Relaxed structures from a DFT study of interstitial Au in Ga2O3 (R-3c)

They can include metastable forms and reference structures, such as a clean host or a free molecule. Learned potentials proposed many of the starting structures, and made any amorphous part.

A periodic cell (AuGa32O48, charge +2, atomic moments summing to 1 μB), relaxed in r2SCAN with forces of up to 0.13 eV/Å left:
81
Lattice="-4.9855 -8.6352 0 -9.971 0 0 -4.9855 -2.8784 -8.9624" pbc="T T T"
Au -12.375 -7.215 -8.913
Ga -9.848 -8.704 -8.695
Ga -7.472 -4.323 -8.654
Ga -15.023 -8.677 -8.599
Ga -12.47 -4.223 -8.642
O -8.951 -10.129 -7.852
O -9.263 -7.062 -7.893
O -9.218 -4.46 -7.856
O -13.934 -10.061 -7.845
O -16.743 -8.773 -7.827
O -11.577 -8.826 -7.782
O -6.533 -5.756 -7.817
O -14.192 -4.483 -7.836
O -6.713 -2.764 -7.827
O -11.671 -2.716 -7.836
O -11.545 -5.653 -7.713
O -14.373 -7.135 -7.627
Ga -7.515 -7.211 -7.017
Ga -9.957 -2.879 -7.021
Ga -4.962 -2.893 -7.02
Ga -12.588 -7.185 -6.572
Ga -17.441 -10.078 -6.408
Ga -12.444 -10.106 -6.404
Ga -15.026 -5.769 -6.371
Ga -9.992 -5.764 -6.429
O -15.699 -10.209 -5.597
O -10.707 -10.205 -5.607
O -8.26 -8.515 -5.607
O -15.978 -7.225 -5.555
O -8.261 -5.924 -5.645
O -10.724 -4.195 -5.597
O -5.737 -4.171 -5.628
O -13.432 -2.886 -5.612
O -8.476 -2.888 -5.637
O -13.202 -8.587 -5.483
O -10.968 -7.173 -5.517
O -13.304 -5.879 -5.451
Ga -7.492 -4.344 -4.972
Ga -9.965 -8.654 -4.756
Ga -12.44 -4.29 -4.755
Ga -14.982 -8.655 -4.736
Ga -7.48 -7.234 -4.191
Ga -9.956 -2.875 -4.189
Ga -4.947 -2.874 -4.198
Ga -12.429 -7.19 -3.963
O -6.645 -5.64 -3.484
O -6.735 -2.941 -3.471
O -8.97 -4.362 -3.432
O -3.938 -4.303 -3.394
O -11.441 -8.643 -3.306
O -6.487 -8.641 -3.33
O -14.187 -7.358 -3.313
O -9.192 -7.331 -3.344
O -11.664 -5.609 -3.305
O -11.66 -3.013 -3.342
O -9.207 -1.33 -3.327
O -4.216 -1.319 -3.343
Ga -4.915 -5.752 -2.585
Ga -9.936 -5.769 -2.513
Ga -2.468 -1.456 -2.536
Ga -7.467 -1.427 -2.532
Ga -7.383 -4.322 -2.351
Ga -9.945 -8.654 -1.926
Ga -14.952 -8.641 -1.915
Ga -12.409 -4.323 -1.935
O -5.558 -4.353 -1.379
O -8.368 -5.835 -1.181
O -13.195 -8.777 -1.114
O -8.229 -8.81 -1.108
O -10.685 -7.074 -1.096
O -5.72 -7.04 -1.111
O -13.388 -5.78 -1.128
O -10.664 -4.473 -1.073
O -8.29 -2.769 -1.145
O -3.162 -2.755 -1.125
O -5.974 -1.465 -1.094
O -10.944 -1.419 -1.089
Ga -4.873 -2.848 -0.36
Ga -7.44 -7.301 -0.291
Ga -12.425 -7.21 -0.292
Ga -10.037 -2.858 -0.245

A periodic cell (AuGa32O48, charge +2, atomic moments summing to 1 μB), relaxed in r2SCAN with forces of up to 0.24 eV/Å left:
81
Lattice="-4.9855 -8.6352 0 -9.971 0 0 -4.9855 -2.8784 -8.9624" pbc="T T T"
Ga -17.489 -10.071 -8.879
Ga -14.985 -8.613 -8.684
Ga -10.039 -8.635 -8.674
Ga -7.508 -4.311 -8.696
Ga -12.482 -4.352 -8.642
O -14.299 -4.3 -8.088
O -14.255 -7.017 -7.953
O -11.435 -5.79 -7.956
O -14.063 -10.116 -7.946
O -11.783 -8.778 -7.926
O -9.176 -7.093 -7.948
O -6.531 -5.75 -7.883
O -9.229 -4.448 -7.865
O -6.767 -2.734 -7.875
O -9.056 -10.001 -7.768
O -16.669 -8.759 -7.759
O -11.78 -2.799 -7.754
Ga -12.509 -7.165 -7.278
Ga -7.505 -7.173 -7.018
Ga -9.995 -2.892 -7.025
Ga -5.033 -2.865 -7.039
Ga -12.497 -10.111 -6.488
Ga -15.049 -5.708 -6.523
Ga -9.957 -5.738 -6.496
Ga -17.488 -10.039 -6.253
O -13.246 -5.471 -6.134
O -13.447 -8.59 -5.872
O -10.835 -7.286 -5.847
O -5.788 -4.158 -5.653
O -15.748 -10.243 -5.582
O -10.804 -10.178 -5.594
O -8.257 -8.464 -5.572
O -15.932 -7.16 -5.604
O -8.251 -5.882 -5.634
O -10.74 -4.223 -5.605
O -8.5 -2.877 -5.629
O -13.532 -2.814 -5.594
Ga -12.51 -4.251 -4.877
Ga -15.03 -8.659 -4.799
Ga -10.017 -8.635 -4.76
Ga -7.507 -4.31 -4.82
Au -12.603 -7.062 -4.704
Ga -7.522 -7.188 -4.206
Ga -9.983 -2.876 -4.204
Ga -5.016 -2.883 -4.212
O -6.52 -8.631 -3.396
O -9.26 -7.331 -3.361
O -6.785 -5.629 -3.385
O -4.007 -4.363 -3.418
O -8.988 -4.284 -3.386
O -6.719 -3.058 -3.379
O -11.736 -3.029 -3.414
O -9.223 -1.285 -3.369
O -4.24 -1.327 -3.382
O -14.26 -7.293 -3.301
O -11.669 -5.648 -3.288
O -11.451 -8.738 -3.218
Ga -9.896 -5.719 -2.569
Ga -5.082 -5.716 -2.568
Ga -2.511 -1.455 -2.588
Ga -7.496 -1.554 -2.548
Ga -12.426 -7.269 -2.347
Ga -12.471 -4.28 -1.979
Ga -7.494 -4.331 -1.973
Ga -15.045 -8.654 -1.94
Ga -9.95 -8.725 -1.921
O -8.236 -8.783 -1.155
O -13.235 -8.608 -1.181
O -13.331 -5.863 -1.195
O -8.506 -5.766 -1.154
O -10.743 -4.465 -1.152
O -5.734 -4.485 -1.164
O -3.276 -2.755 -1.172
O -8.246 -2.746 -1.158
O -11.017 -1.464 -1.196
O -10.875 -7.151 -1.132
O -5.77 -7.061 -1.13
O -6.005 -1.468 -1.09
Ga -10.01 -2.861 -0.368
Ga -7.523 -7.211 -0.332
Ga -4.982 -2.895 -0.34

A periodic cell (AuGa32O48, charge +2, atomic moments summing to 0.9 μB), relaxed in r2SCAN:
81
Lattice="-4.9855 -8.6352 0 -9.971 0 0 -4.9855 -2.8784 -8.9624" pbc="T T T"
Ga -14.928 -8.719 -8.703
Ga -12.451 -4.348 -8.667
Ga -7.54 -4.269 -8.68
Ga -9.936 -8.662 -8.538
O -13.715 -7.375 -8.159
O -13.944 -10.112 -7.856
O -9.289 -4.439 -7.858
O -11.713 -2.736 -7.852
O -8.953 -10.086 -7.779
O -11.637 -8.84 -7.775
O -16.657 -8.734 -7.813
O -9.235 -7.074 -7.774
Au -15.124 -6.06 -7.82
O -11.467 -5.762 -7.806
O -14.066 -4.257 -7.797
O -6.704 -2.754 -7.825
O -6.99 -5.5 -7.451
Ga -9.987 -2.878 -7.103
Ga -12.358 -7.241 -6.951
Ga -4.989 -2.889 -6.959
Ga -7.54 -7.234 -6.925
Ga -17.457 -10.102 -6.409
Ga -12.447 -10.092 -6.422
Ga -9.961 -5.749 -6.406
O -15.704 -10.227 -5.618
O -10.717 -10.238 -5.562
O -8.232 -8.528 -5.565
O -10.942 -7.213 -5.564
O -10.736 -4.188 -5.601
O -8.454 -2.904 -5.616
O -13.229 -8.559 -5.535
O -15.977 -7.277 -5.522
O -13.168 -5.914 -5.544
O -5.72 -4.156 -5.494
O -13.392 -2.868 -5.472
O -8.357 -5.889 -5.36
Ga -14.956 -5.799 -5.091
Ga -9.971 -8.667 -4.76
Ga -12.415 -4.329 -4.756
Ga -7.496 -4.302 -4.779
Ga -14.962 -8.72 -4.736
Ga -9.961 -2.898 -4.366
Ga -12.42 -7.236 -4.152
Ga -7.521 -7.242 -4.102
Ga -4.983 -2.86 -4.126
O -14.232 -7.232 -3.443
O -6.584 -5.664 -3.441
O -4.03 -4.399 -3.376
O -11.471 -8.663 -3.348
O -6.481 -8.656 -3.32
O -9.243 -7.404 -3.33
O -11.708 -5.64 -3.338
O -6.732 -3.052 -3.334
O -9.249 -1.403 -3.28
O -4.233 -1.326 -3.313
O -9.089 -4.217 -3.208
O -11.577 -3.001 -3.226
Ga -9.967 -5.834 -2.553
Ga -7.436 -1.445 -2.532
Ga -2.521 -1.438 -2.514
Ga -4.977 -5.778 -2.326
Ga -9.971 -8.665 -1.904
Ga -14.969 -8.618 -1.895
Ga -12.507 -4.382 -1.914
Ga -7.424 -4.343 -1.893
Ga -9.974 -2.919 -1.653
O -8.38 -5.873 -1.293
O -13.214 -8.736 -1.188
O -8.192 -2.735 -1.165
O -8.223 -8.783 -1.102
O -10.722 -7.091 -1.098
O -5.713 -7.085 -1.07
O -13.443 -5.783 -1.05
O -10.752 -4.526 -1.129
O -5.73 -4.474 -1.057
O -3.262 -2.795 -1.126
O -5.973 -1.461 -1.103
O -10.967 -1.438 -1.119
Ga -12.458 -7.235 -0.258
Ga -7.448 -7.202 -0.262
Ga -4.984 -2.888 -0.248

A periodic cell (AuGa32O48, charge +5), relaxed in HSE06 with forces of up to 0.15 eV/Å left:
81
Lattice="-4.9855 -8.6352 0 -9.971 0 0 -4.9855 -2.8784 -8.9624" pbc="T T T"
Ga -14.916 -8.594 -8.682
Ga -10.008 -8.621 -8.692
Ga -12.468 -4.312 -8.677
Ga -7.486 -4.243 -8.416
O -16.71 -8.688 -7.965
O -11.598 -2.749 -7.985
O -9.006 -10.071 -7.913
O -14.009 -10.028 -7.798
O -11.713 -8.736 -7.841
O -9.247 -7.084 -7.805
O -14.236 -7.021 -7.821
O -11.486 -5.736 -7.844
O -6.461 -5.683 -7.799
O -9.214 -4.471 -7.753
O -14.174 -4.375 -7.799
O -6.735 -2.672 -7.781
Ga -7.477 -7.125 -7.272
Ga -12.485 -7.174 -7.043
Ga -9.937 -2.879 -7.024
Ga -4.999 -2.824 -7.017
Ga -17.383 -10.102 -6.911
Ga -12.462 -10.031 -6.427
Ga -14.931 -5.671 -6.433
Ga -10.048 -5.725 -6.428
O -10.707 -10.205 -5.561
O -15.881 -10.063 -5.595
O -13.175 -8.475 -5.593
O -15.949 -7.209 -5.612
O -10.978 -7.137 -5.585
O -13.242 -5.887 -5.602
O -8.207 -5.826 -5.622
O -10.735 -4.119 -5.567
O -5.725 -4.128 -5.585
O -13.291 -2.769 -5.62
O -8.503 -2.81 -5.581
O -8.29 -8.574 -5.507
Ga -14.84 -8.617 -4.788
Ga -10.135 -8.598 -4.781
Ga -12.471 -4.377 -4.813
Ga -7.475 -4.199 -4.763
Ga -2.514 -1.475 -4.468
Au -7.508 -7.148 -4.339
Ga -12.478 -7.145 -4.172
Ga -9.919 -2.902 -4.132
Ga -5.055 -2.896 -4.128
O -6.658 -8.671 -3.365
O -14.235 -7.326 -3.37
O -9.234 -7.291 -3.38
O -11.717 -5.556 -3.365
O -6.716 -5.6 -3.415
O -3.982 -4.279 -3.39
O -9.265 -1.269 -3.37
O -11.457 -8.603 -3.34
O -8.963 -4.308 -3.349
O -6.757 -2.996 -3.339
O -11.701 -2.809 -3.333
O -4.104 -1.372 -3.342
Ga -9.979 -5.685 -2.523
Ga -4.982 -5.738 -2.544
Ga -7.496 -1.417 -2.537
Ga -2.534 -1.442 -2.044
Ga -14.93 -8.601 -1.898
Ga -10.004 -8.614 -1.873
Ga -12.487 -4.31 -1.946
Ga -7.511 -4.267 -1.872
O -13.198 -8.759 -1.164
O -5.776 -7.058 -1.155
O -10.707 -7.003 -1.183
O -13.483 -5.734 -1.168
O -5.754 -4.444 -1.151
O -5.949 -1.453 -1.153
O -8.469 -5.725 -1.114
O -10.744 -4.378 -1.147
O -8.255 -2.697 -1.109
O -8.314 -8.733 -0.987
O -3.24 -2.813 -0.978
O -10.932 -1.343 -1.009
Ga -12.459 -7.163 -0.565
Ga -7.482 -7.138 -0.278
Ga -5.025 -2.884 -0.289
Ga -9.967 -2.845 -0.288

A periodic cell (AuGa32O48, charge +4, net moment 1 μB), relaxed in HSE06 with forces of up to 0.50 eV/Å left:
81
Lattice="-4.9855 -8.6352 0 -9.971 0 0 -4.9855 -2.8784 -8.9624" pbc="T T T"
Ga -14.93 -8.598 -8.685
Ga -10.007 -8.6 -8.688
Ga -12.467 -4.311 -8.682
Ga -7.486 -4.274 -8.42
O -9.037 -10.106 -7.981
O -16.716 -8.685 -7.97
O -11.633 -2.736 -7.966
O -14.015 -10.029 -7.801
O -11.715 -8.742 -7.84
O -9.232 -7.073 -7.789
O -14.23 -7.031 -7.824
O -11.488 -5.724 -7.827
O -6.471 -5.712 -7.781
O -9.222 -4.456 -7.757
O -14.176 -4.392 -7.805
O -6.749 -2.688 -7.793
Ga -7.479 -7.155 -7.16
Ga -12.479 -7.173 -7.043
Ga -9.963 -2.865 -7.017
Ga -5.013 -2.842 -7.03
Ga -17.452 -10.072 -6.91
Ga -12.469 -10.041 -6.428
Ga -14.939 -5.693 -6.427
Ga -10.026 -5.722 -6.413
O -8.314 -8.717 -5.662
O -10.718 -10.216 -5.585
O -15.864 -10.08 -5.595
O -13.178 -8.479 -5.598
O -15.951 -7.202 -5.582
O -10.97 -7.144 -5.59
O -13.241 -5.895 -5.598
O -8.213 -5.834 -5.591
O -10.736 -4.123 -5.566
O -5.724 -4.135 -5.594
O -13.306 -2.802 -5.613
O -8.504 -2.819 -5.584
Ga -14.846 -8.613 -4.792
Ga -10.097 -8.612 -4.819
Ga -12.473 -4.379 -4.811
Ga -7.47 -4.208 -4.746
Ga -2.515 -1.461 -4.49
Au -7.503 -7.157 -4.267
Ga -12.467 -7.155 -4.174
Ga -9.92 -2.895 -4.137
Ga -5.053 -2.895 -4.142
O -11.454 -8.605 -3.361
O -14.232 -7.318 -3.372
O -9.254 -7.31 -3.374
O -11.714 -5.56 -3.365
O -8.972 -4.302 -3.352
O -3.966 -4.263 -3.381
O -6.751 -2.937 -3.352
O -4.103 -1.364 -3.366
O -9.263 -1.264 -3.373
O -6.651 -8.706 -3.343
O -6.66 -5.433 -3.343
O -11.704 -2.811 -3.341
Ga -9.974 -5.688 -2.524
Ga -4.967 -5.718 -2.539
Ga -7.495 -1.401 -2.542
Ga -2.518 -1.426 -2.059
Ga -14.942 -8.597 -1.909
Ga -9.999 -8.599 -1.902
Ga -12.478 -4.299 -1.939
Ga -7.474 -4.275 -1.886
O -13.202 -8.759 -1.178
O -10.719 -7.004 -1.177
O -5.788 -7.05 -1.172
O -13.477 -5.726 -1.172
O -10.738 -4.375 -1.15
O -8.47 -5.725 -1.117
O -5.731 -4.415 -1.097
O -8.242 -2.707 -1.111
O -5.941 -1.43 -1.144
O -8.315 -8.729 -1
O -3.231 -2.79 -0.981
O -10.924 -1.352 -0.999
Ga -12.468 -7.165 -0.554
Ga -7.487 -7.143 -0.282
Ga -9.956 -2.852 -0.28
Ga -5.013 -2.858 -0.266

A periodic cell (AuGa32O48, charge +3, net moment 2 μB), relaxed in HSE06 with forces of up to 0.11 eV/Å left:
81
Lattice="-4.9855 -8.6352 0 -9.971 0 0 -4.9855 -2.8784 -8.9624" pbc="T T T"
Ga -14.977 -8.667 -8.673
Ga -12.444 -4.355 -8.686
Ga -7.494 -4.37 -8.698
O -13.992 -10.089 -7.856
O -9.069 -9.898 -7.944
O -11.57 -8.698 -7.868
O -9.206 -7.215 -7.869
O -14.231 -7.13 -7.86
O -6.48 -5.756 -7.864
O -14.128 -4.645 -7.891
O -9.232 -4.503 -7.859
O -6.878 -2.726 -7.904
O -16.714 -8.795 -7.83
O -11.449 -5.81 -7.844
O -11.747 -2.755 -7.842
Ga -12.528 -7.187 -7.083
Ga -7.415 -7.175 -7.082
Au -4.995 -2.952 -7.042
Ga -9.978 -2.915 -7.042
Ga -9.975 -8.628 -6.759
Ga -14.946 -5.844 -6.452
Ga -17.354 -10.119 -6.409
Ga -12.573 -10.128 -6.438
Ga -9.967 -5.711 -6.422
O -15.666 -10.244 -5.613
O -10.772 -10.034 -5.621
O -8.382 -8.631 -5.626
O -13.196 -8.52 -5.645
O -15.972 -7.26 -5.629
O -10.805 -7.293 -5.619
O -13.185 -5.952 -5.628
O -8.235 -5.96 -5.647
O -10.729 -4.198 -5.621
O -8.47 -2.938 -5.622
O -5.725 -4.309 -5.539
O -13.385 -2.871 -5.547
Ga -14.949 -8.678 -4.805
Ga -12.43 -4.373 -4.795
Ga -7.507 -4.363 -4.803
Ga -9.968 -8.664 -4.336
Ga -12.479 -7.236 -4.204
Ga -7.468 -7.219 -4.202
Ga -9.968 -2.909 -4.177
Ga -4.963 -2.945 -4.157
O -6.532 -8.691 -3.426
O -14.216 -7.389 -3.439
O -11.668 -5.687 -3.426
O -6.74 -5.645 -3.42
O -8.985 -4.361 -3.39
O -3.958 -4.365 -3.427
O -11.696 -3.046 -3.358
O -6.716 -3.005 -3.433
O -9.214 -1.333 -3.38
O -11.525 -8.621 -3.262
O -9.149 -7.345 -3.273
O -4.263 -1.407 -3.267
Ga -4.98 -5.798 -2.816
Ga -9.971 -5.772 -2.536
Ga -7.502 -1.495 -2.542
Ga -2.478 -1.481 -2.544
Ga -14.959 -8.693 -1.979
Ga -7.497 -4.351 -1.994
Ga -12.442 -4.337 -1.985
Ga -9.998 -8.668 -1.73
O -5.817 -7.114 -1.267
O -13.407 -5.832 -1.287
O -5.719 -4.408 -1.272
O -8.225 -2.795 -1.171
O -13.255 -8.785 -1.094
O -8.25 -8.836 -1.127
O -10.728 -7.077 -1.089
O -8.435 -5.778 -1.111
O -10.727 -4.493 -1.14
O -3.258 -2.821 -1.104
O -10.962 -1.465 -1.134
O -6.002 -1.474 -1.086
Ga -7.513 -7.257 -0.367
Ga -9.965 -2.917 -0.361
Ga -12.467 -7.217 -0.327
Ga -4.997 -2.9 -0.319
Ga -4.998 -5.776 -0.215

A periodic cell (AuGa32O48, charge +2, net moment 1 μB), relaxed in HSE06 with forces of up to 0.16 eV/Å left:
81
Lattice="-4.9855 -8.6352 0 -9.971 0 0 -4.9855 -2.8784 -8.9624" pbc="T T T"
Ga -14.99 -8.695 -8.664
Ga -12.43 -4.375 -8.679
Ga -7.485 -4.368 -8.696
O -9.057 -9.845 -7.952
O -9.211 -7.213 -7.852
O -6.483 -5.763 -7.867
O -14.035 -4.832 -7.898
O -9.227 -4.503 -7.859
O -6.924 -2.698 -7.9
O -14.004 -10.095 -7.846
O -16.725 -8.803 -7.825
O -11.567 -8.705 -7.847
O -14.247 -7.214 -7.833
O -11.426 -5.837 -7.843
O -11.742 -2.761 -7.85
Au -4.986 -2.975 -7.27
Ga -12.547 -7.188 -7.077
Ga -7.415 -7.18 -7.073
Ga -9.974 -2.913 -7.035
Ga -9.986 -8.674 -6.719
Ga -14.944 -5.809 -6.452
Ga -17.365 -10.13 -6.405
Ga -12.537 -10.138 -6.407
Ga -9.969 -5.721 -6.423
O -15.67 -10.237 -5.608
O -8.37 -8.618 -5.617
O -13.192 -8.526 -5.625
O -15.971 -7.251 -5.621
O -10.81 -7.281 -5.606
O -13.181 -5.959 -5.609
O -8.237 -5.959 -5.645
O -5.747 -4.29 -5.573
O -10.733 -4.199 -5.628
O -13.385 -2.869 -5.583
O -8.474 -2.938 -5.614
O -10.796 -9.964 -5.495
Ga -14.947 -8.671 -4.805
Ga -7.487 -4.365 -4.815
Ga -12.448 -4.346 -4.809
Ga -9.998 -8.644 -4.307
Ga -4.978 -2.903 -4.304
Ga -12.485 -7.223 -4.197
Ga -7.47 -7.222 -4.206
Ga -9.963 -2.907 -4.181
O -3.967 -4.329 -3.452
O -6.532 -8.689 -3.417
O -14.223 -7.376 -3.426
O -11.668 -5.671 -3.422
O -6.738 -5.651 -3.412
O -8.987 -4.366 -3.404
O -11.688 -3.034 -3.356
O -6.708 -3.005 -3.446
O -9.215 -1.327 -3.379
O -9.15 -7.332 -3.267
O -4.269 -1.4 -3.263
O -11.543 -8.587 -3.201
Ga -4.969 -5.763 -2.819
Ga -9.971 -5.762 -2.529
Ga -7.498 -1.506 -2.548
Ga -2.492 -1.478 -2.546
Ga -14.965 -8.687 -1.975
Ga -7.486 -4.356 -2.02
Ga -12.44 -4.328 -2.005
Ga -10.001 -8.676 -1.725
O -13.407 -5.82 -1.299
O -5.712 -4.408 -1.274
O -5.818 -7.112 -1.244
O -8.215 -2.813 -1.214
O -13.269 -8.791 -1.073
O -8.251 -8.834 -1.13
O -10.73 -7.078 -1.083
O -8.432 -5.776 -1.115
O -10.728 -4.494 -1.141
O -3.251 -2.821 -1.102
O -10.955 -1.469 -1.121
O -6.002 -1.482 -1.078
Ga -7.524 -7.25 -0.355
Ga -12.476 -7.216 -0.328
Ga -9.935 -2.941 -0.346
Ga -4.986 -2.902 -0.316
Ga -4.995 -5.759 -0.205

A periodic cell (AuGa32O48, charge +1), relaxed in HSE06 with forces of up to 0.38 eV/Å left:
81
Lattice="-4.9855 -8.6352 0 -9.971 0 0 -4.9855 -2.8784 -8.9624" pbc="T T T"
Ga -14.959 -8.652 -8.67
Ga -12.44 -4.321 -8.679
Ga -7.477 -4.323 -8.64
Ga -9.974 -8.623 -8.433
O -6.508 -5.836 -7.951
O -14.166 -7.069 -7.897
O -11.467 -5.749 -7.859
O -14.192 -4.445 -7.915
O -6.762 -2.712 -7.86
O -13.989 -10.058 -7.829
O -8.975 -10.073 -7.788
O -16.687 -8.77 -7.833
O -11.722 -8.739 -7.783
O -9.202 -7.045 -7.791
O -9.205 -4.433 -7.815
O -11.713 -2.757 -7.828
Ga -5.009 -2.884 -7.065
Ga -12.458 -7.154 -6.996
Ga -7.461 -7.207 -7.004
Ga -9.982 -2.853 -7.028
Ga -14.96 -5.792 -6.683
Ga -17.46 -10.071 -6.398
Ga -12.472 -10.023 -6.42
Ga -9.964 -5.726 -6.417
O -5.98 -4.185 -5.987
O -15.736 -10.191 -5.596
O -10.728 -10.166 -5.589
O -13.234 -8.472 -5.577
O -8.255 -8.494 -5.59
O -15.922 -7.216 -5.644
O -10.958 -7.156 -5.605
O -8.225 -5.881 -5.571
O -13.202 -5.847 -5.639
O -10.709 -4.166 -5.599
O -13.494 -2.878 -5.609
O -8.505 -2.79 -5.616
Ga -7.593 -4.224 -4.896
Ga -14.967 -8.642 -4.773
Ga -10.006 -8.566 -4.778
Ga -12.412 -4.264 -4.77
Ga -7.549 -7.261 -4.153
Ga -12.466 -7.195 -4.157
Au -5.234 -5.238 -4.222
Ga -9.96 -2.843 -4.173
Ga -4.923 -2.66 -4.153
O -11.478 -8.647 -3.364
O -6.47 -8.645 -3.365
O -9.275 -7.304 -3.362
O -11.721 -5.617 -3.365
O -8.958 -4.31 -3.396
O -6.673 -3.039 -3.428
O -14.141 -7.412 -3.251
O -3.782 -4.008 -3.326
O -11.615 -2.949 -3.331
O -9.171 -1.327 -3.348
O -4.176 -1.195 -3.335
O -6.893 -5.894 -3.039
Ga -9.978 -5.738 -2.559
Ga -7.436 -1.47 -2.553
Ga -2.458 -1.428 -2.514
Ga -4.97 -5.996 -2.097
Ga -14.901 -8.737 -1.93
Ga -9.965 -8.619 -1.923
Ga -7.476 -4.376 -1.934
Ga -12.444 -4.293 -1.912
O -10.706 -4.467 -1.165
O -8.199 -2.782 -1.171
O -13.179 -8.792 -1.091
O -8.228 -8.767 -1.119
O -10.735 -7.077 -1.11
O -8.486 -5.768 -1.066
O -5.737 -4.5 -1.058
O -3.241 -2.737 -1.086
O -10.942 -1.459 -1.12
O -5.94 -1.466 -1.143
O -13.397 -5.74 -1.035
O -5.692 -7.221 -0.932
Ga -9.943 -2.902 -0.423
Ga -12.433 -7.22 -0.263
Ga -7.507 -7.22 -0.28
Ga -4.973 -2.888 -0.294

A periodic cell (AuGa32O48, charge -1), relaxed in HSE06 with forces of up to 0.17 eV/Å left:
81
Lattice="-4.9855 -8.6352 0 -9.971 0 0 -4.9855 -2.8784 -8.9624" pbc="T T T"
Ga -14.959 -8.637 -8.663
Ga -12.437 -4.318 -8.663
Ga -9.976 -8.622 -8.53
Ga -7.352 -4.289 -8.408
O -6.495 -6.036 -8.073
O -11.762 -11.094 -8.04
O -14.145 -7.062 -7.88
O -14.181 -4.419 -7.904
O -8.99 -10.076 -7.77
O -14.042 -10.035 -7.816
O -16.684 -8.809 -7.817
O -11.715 -8.648 -7.813
O -9.209 -7.054 -7.799
O -11.444 -5.719 -7.826
O -9.165 -4.411 -7.779
O -11.724 -2.762 -7.807
Ga -7.492 -7.27 -6.988
Ga -12.446 -7.135 -6.981
Ga -5.069 -2.852 -7.042
Ga -9.991 -2.84 -7.006
Ga -14.999 -5.77 -6.761
O -6.411 -4.163 -6.621
Ga -12.492 -9.992 -6.52
Ga -17.481 -10.119 -6.361
Ga -9.994 -5.754 -6.393
O -15.754 -10.208 -5.564
O -10.77 -10.237 -5.605
O -13.237 -8.492 -5.575
O -8.263 -8.544 -5.566
O -15.965 -7.292 -5.626
O -10.928 -7.22 -5.592
O -13.13 -5.892 -5.597
O -8.277 -5.946 -5.58
O -10.719 -4.176 -5.574
O -13.474 -2.916 -5.561
O -8.525 -2.749 -5.607
Ga -7.591 -4.234 -5.041
Ga -14.96 -8.654 -4.762
Ga -10.002 -8.663 -4.771
Ga -12.44 -4.312 -4.697
Au -5.462 -5.152 -4.57
Ga -12.448 -7.18 -4.179
Ga -9.975 -2.845 -4.156
Ga -7.52 -7.232 -4.117
Ga -4.971 -2.83 -4.072
O -11.482 -8.629 -3.356
O -9.256 -7.327 -3.362
O -11.663 -5.639 -3.365
O -8.947 -4.31 -3.421
O -6.478 -8.648 -3.33
O -14.156 -7.315 -3.3
O -11.644 -2.943 -3.3
O -6.732 -2.931 -3.273
O -9.212 -1.288 -3.325
O -4.222 -1.286 -3.337
O -3.796 -4.228 -3.118
O -6.835 -5.925 -2.914
Ga -9.947 -5.739 -2.574
Ga -7.474 -1.399 -2.513
Ga -2.493 -1.413 -2.44
Ga -4.881 -5.788 -2.275
Ga -7.438 -4.31 -1.997
Ga -14.933 -8.631 -1.931
Ga -9.978 -8.604 -1.926
Ga -12.415 -4.259 -1.815
O -8.248 -8.702 -1.186
O -10.665 -4.465 -1.191
O -13.193 -8.758 -1.101
O -10.742 -7.063 -1.106
O -8.503 -5.707 -1.07
O -5.706 -4.417 -1.069
O -8.21 -2.754 -1.125
O -10.932 -1.393 -1.059
O -5.934 -1.409 -1.068
O -5.612 -7.073 -1.01
O -13.376 -5.732 -0.992
O -3.21 -2.676 -1.041
Ga -7.468 -7.145 -0.455
Ga -9.947 -2.883 -0.447
Ga -4.932 -2.838 -0.266
Ga -12.436 -7.208 -0.239

A periodic cell (AuGa32O48, net moment 1 μB), relaxed in HSE06 with forces of up to 0.12 eV/Å left:
81
Lattice="-4.9855 -8.6352 0 -9.971 0 0 -4.9855 -2.8784 -8.9624" pbc="T T T"
Ga -14.955 -8.654 -8.661
Ga -12.43 -4.329 -8.671
Ga -7.442 -4.306 -8.607
Ga -9.959 -8.634 -8.525
O -6.495 -5.889 -7.995
O -14.143 -7.076 -7.895
O -14.178 -4.444 -7.909
O -6.754 -2.64 -7.934
O -13.997 -10.059 -7.824
O -8.971 -10.081 -7.777
O -16.683 -8.788 -7.83
O -11.703 -8.729 -7.806
O -9.2 -7.059 -7.8
O -11.451 -5.748 -7.837
O -9.179 -4.43 -7.793
O -11.713 -2.766 -7.816
Ga -12.436 -7.175 -6.992
Ga -7.469 -7.227 -7.002
Ga -9.983 -2.854 -7.016
Ga -5.011 -2.872 -7.042
Ga -14.941 -5.811 -6.712
Ga -12.463 -10.035 -6.455
Ga -17.466 -10.093 -6.379
Ga -9.978 -5.748 -6.408
O -6.146 -4.163 -6.214
O -15.934 -7.27 -5.66
O -15.742 -10.204 -5.584
O -10.734 -10.206 -5.575
O -13.221 -8.494 -5.587
O -8.252 -8.519 -5.573
O -10.942 -7.194 -5.595
O -13.167 -5.884 -5.625
O -8.255 -5.921 -5.569
O -10.717 -4.181 -5.582
O -13.483 -2.904 -5.565
O -8.523 -2.777 -5.611
Ga -7.635 -4.231 -4.919
Ga -14.951 -8.649 -4.769
Ga -9.996 -8.616 -4.768
Ga -12.433 -4.305 -4.725
Au -5.412 -5.158 -4.449
Ga -12.45 -7.194 -4.171
Ga -9.982 -2.841 -4.167
Ga -7.53 -7.244 -4.138
Ga -4.933 -2.744 -4.08
O -11.475 -8.644 -3.355
O -6.469 -8.646 -3.353
O -9.263 -7.325 -3.352
O -11.688 -5.633 -3.358
O -8.966 -4.309 -3.398
O -6.719 -2.99 -3.352
O -14.143 -7.368 -3.291
O -11.64 -2.957 -3.321
O -9.196 -1.307 -3.345
O -4.189 -1.238 -3.325
O -3.806 -4.146 -3.191
O -6.878 -5.924 -2.947
Ga -9.958 -5.75 -2.548
Ga -7.463 -1.434 -2.53
Ga -2.462 -1.421 -2.491
Ga -4.913 -5.866 -2.234
Ga -14.918 -8.664 -1.933
Ga -9.963 -8.617 -1.918
Ga -12.419 -4.286 -1.867
Ga -7.454 -4.348 -1.947
O -10.687 -4.464 -1.16
O -13.183 -8.781 -1.099
O -8.223 -8.744 -1.132
O -10.735 -7.077 -1.105
O -8.498 -5.744 -1.057
O -5.717 -4.457 -1.058
O -8.201 -2.769 -1.144
O -3.22 -2.703 -1.063
O -10.929 -1.425 -1.107
O -5.931 -1.443 -1.103
O -5.642 -7.132 -0.976
O -13.389 -5.745 -1.018
Ga -9.942 -2.885 -0.418
Ga -12.436 -7.222 -0.251
Ga -7.473 -7.181 -0.335
Ga -4.95 -2.872 -0.273
